According to rev-vdW-DF2, hexagonal TaMoTe4 (space group P-6m2) ((0001)-plane biaxial strain: -2%) has a calculated band-gap energy of 0.0 eV. At the DFT-PBEsol level, cubic Ir3CoHf4Sb4 (space group P-43m) shows a V/N of 20 A^3/atom. At the LAK level, TaNb2C3 (space group Immm) (on the lattice of TaNb2N3) shows an average DOS within approximately ±0.2 eV of the Fermi level of 0.299 states/eV per atom. According to DFT-PBEsol, trigonal MoW2O9 (space group P-3m1) (ε_[0001] = -1.6%, uniaxial) has a V/N of 14 A^3/atom. At the revPBE level, B6N5P (space group Cm) (remark: doubtful: it includes the strain energy of another functional's geometry) shows a heat of formation of -0.8 eV/atom. Experimentally, unstrained InCuO2 (R-3m) has a volume of 13.60 Å³/atom (diffraction). According to DFT-PBE, 3R-InCuO2 ((0001)-plane biaxial strain: -2%) has a V/N of 14 A^3/atom. According to HSE06@PBE, tetragonal GeZrO3 (space group P4mm) has a calculated band-gap energy of 2.5 eV. At the DFT-PBE level, TiWRu2 (space group P4/mmm) shows a calculated band-gap energy of 0.0 eV.